According to PET-OMAD-S (machine-learned potential), HfTaC2 [R-3m, No. 166] has a mean atomic volume of 11.5 Å3/atom.
At the SevenNet-l3i5+D3(BJ) (machine-learned potential) level, Mo4S5Se3 [Pm] (Pm order with 50% unlike pairs) shows a mean atomic volume of 18.4 Å3/atom.
At the DFT (r2SCAN) level, sudburyite (palladium monoantimonide) shows a mean atomic volume of 20.6 Å3/atom. Experimentally, it has a volume of 20.10 Å³/atom (diffraction).
At the DFT (LDA) level, orthorhombic NaTaO3 [Pnma] (+2% uniaxial strain along [001]) shows a mean atomic volume of 11.5 Å3/atom. In the lab, unstrained NaTaO3 (Pnma) shows a volume of 11.74 Å³/atom (diffraction).